{"compound": "Si7C", "space_group": "Pm", "system": "+3% biaxial strain in the (100) plane", "method": "GFN1-xTB (tight binding)", "volume per atom [A^3/atom]": 20}
{"compound": "trigonal LiHf2Cl6", "space_group": "P-31m", "method": "PET-OMat-S (machine-learned potential)", "volume per atom [A^3/atom]": 22}
{"compound": "body-centered cubic germanium", "space_group": "Im-3m", "method": "PBEsol", "volume per atom [A^3/atom]": 18, "expt.": "Ge (Fd-3m): volume = 22.63 Å³/atom (diffraction)"}
{"compound": "Cs2MnF4", "space_group": "I4/mmm", "method": "N12", "bulk modulus B_0 [GPa]": 33}
{"compound": "SrSiNbVO8", "space_group": "P3", "method": "PBEsol", "remark": "doubtful", "hole eff. mass (directional harmonic avg.) [m0]": 2.089}
{"compound": "In4N3P", "space_group": "Cm", "method": "PBEsol+D3", "remark": "doubtful: it includes the strain energy of another functional's geometry", "formation energy per atom [eV/atom]": -0.1}
{"compound": "cubic Cu7In", "space_group": "Fm-3m", "method": "r²SCAN", "formation energy per atom [eV/atom]": 0.0}
{"compound": "orthorhombic Ba2Fe13O22", "space_group": "Cmce", "method": "PET-OMat-S (machine-learned potential)", "bulk modulus B_0 [GPa]": 140}
{"compound": "monoclinic CuHg2AlSe4", "space_group": "Cm", "method": "r²SCAN", "a-axis lattice constant [Å]": 15.44, "unit cell dimension b [Å]": 4.111, "cell length c [Å]": 7.145, "crystallographic density D_x [g/cm3]": 6.601, "nearest-neighbor distance averaged over all atoms [Å]": 2.458, "lattice parameter β (conventional cell) [deg]": 116.3}
{"compound": "W2TiS5Te", "space_group": "Cm", "system": "+1% biaxial strain in the (001) plane", "method": "rev-vdW-DF2", "volume per atom [A^3/atom]": 20}
{"compound": "NaHO", "space_group": "P4/nmm", "method": "HSE06+D3", "crystallographic density D_x [g/cm3]": 2.110, "nearest-neighbor distance averaged over all atoms [Å]": 1.417, "a-axis lattice constant [Å]": 4.406, "cell length c [Å]": 3.243, "average distance from the O site to its first coordination shell [Å]": 0.962, "expt.": "NaHO (Cmcm): density = 2.03 g/cm³"}
{"compound": "orthorhombic C8O4Te2", "space_group": "Pca21", "method": "mBJ", "electron band mass [m0]": 2.82}
{"compound": "orthorhombic Nb5CoRu5Pt", "space_group": "Imm2", "method": "HSE06", "volume per atom [A^3/atom]": 15}
{"compound": "Al2Se3", "space_group": "Pna21", "method": "HSE06", "theoretical minimum direct band gap [eV]": 1.874, "median optical transition energy [eV]": 6.028, "expt.": "Al2Se3 (defect wurtzite, P63mc): band gap = 3.1 eV (300 K)"}
{"compound": "monoclinic C7H3IN4", "space_group": "P21", "system": "at 3 GPa", "method": "LDA", "electron band mass [m0]": 3.77}
{"compound": "ecandrewsite (zinc metatitanate)", "method": "r²SCAN", "theoretical band-gap energy [eV]": 3.5, "expt.": "band gap = 3.06 eV"}
{"compound": "hexagonal cadmium monoxide", "space_group": "P63mc", "system": "at 16 GPa", "method": "PBEsol", "a-axis lattice constant [Å]": 3.693, "cell length c [Å]": 9.080, "crystallographic density D_x [g/cm3]": 7.952, "nearest-neighbor distance averaged over all atoms [Å]": 2.133, "distance from cadmium to the closest atom in its first coordination shell [Å]": 2.132, "change in cell volume [%]": -17.84, "expt.": "CdO (Fm-3m) at ambient pressure: density = 8.15 g/cm³ (293 K, crystalline)"}
{"compound": "orthorhombic C4H12Ge", "space_group": "Pnma", "system": "with the lattice vectors of C4H12Si", "method": "rVV10", "hole eff. mass (directional harmonic avg.) [m0]": 2.194}
{"compound": "orthorhombic Ba2ZnAl", "space_group": "Imm2", "system": "biaxial ε_∥ = -0.75%, (100) plane", "method": "HSE06", "theoretical band-gap energy [eV]": 0.0}
{"compound": "Au", "space_group": "Fm-3m", "system": "+1.2% uniaxial strain along [110]", "method": "WC", "electronic density of states near the Fermi level (within about 0.2 eV) [states/eV per atom]": 0.291, "mean carrier speed at the Fermi energy [10⁵ m/s]": 13.24}
{"compound": "monoclinic Mg3SnGe5P6", "space_group": "Cm", "method": "PBEsol", "electronic density of states near the Fermi level (within about 0.4 eV) [states/eV per atom]": 0.245}
{"compound": "CdHg3Se4", "space_group": "R3m", "method": "LAK", "volume per atom [A^3/atom]": 31}
{"compound": "rhombohedral Nb3Ru4Sn", "space_group": "R-3m", "method": "WC", "theoretical band-gap energy [eV]": 0.0}
{"compound": "monoclinic Co2AgNi5", "space_group": "P2", "system": "+1.5% biaxial strain in (001), no Poisson relaxation", "method": "r²SCAN", "magnetization M [μ_B/atom]": 0.9}
{"compound": "rhombohedral CsHgN3O6", "space_group": "R3", "method": "r²SCAN", "volume per atom [A^3/atom]": 16}
{"compound": "Os2Rh5Cu", "space_group": "I4/mmm", "system": "on the lattice of Fe2Rh5Cu", "method": "PBEsol", "nearest-neighbor distance averaged over all atoms [Å]": 2.621, "average distance from the Os site to its 12 nearest neighbors [Å]": 2.632}
{"compound": "tetragonal Ba2Sc2P2O", "space_group": "I4/mmm", "method": "MACE-MPA-0 (machine-learned potential)", "formation energy per atom [eV/atom]": -1.8}
{"compound": "CoPd2PtTe6", "space_group": "R-3", "system": "at 1.5 GPa", "method": "r²SCAN", "volume per atom [A^3/atom]": 23}
{"compound": "orthorhombic LaTaN2O", "space_group": "Fmmm", "method": "optB86b-vdW", "theoretical minimum direct band gap [eV]": 0.807, "expt.": "LaTaN2O (alloy, Imma): band gap = 2.0 eV (optical measurement)"}
{"compound": "monoclinic C5H13Cl3N2Zn", "space_group": "P21", "system": "at 2 GPa", "method": "PET-MAD-S 1.6+D3(BJ) (machine-learned potential)", "volume per atom [A^3/atom]": 10, "expt.": "C5H13Cl3N2Zn (P21) at ambient pressure: volume = 11.21 Å³/atom (293 K, diffraction)"}
{"compound": "tetragonal Co2TaAl", "space_group": "P4/mmm", "method": "mBEEF", "electronic density of states near the Fermi level (within about 0.2 eV) [states/eV per atom]": 0.611, "mean carrier speed at the Fermi energy [10⁵ m/s]": 4.456}
{"compound": "monoclinic ReSn3S6Se2", "space_group": "Pm", "method": "r²SCAN+rVV10", "magnetization M [μ_B/atom]": 0.1}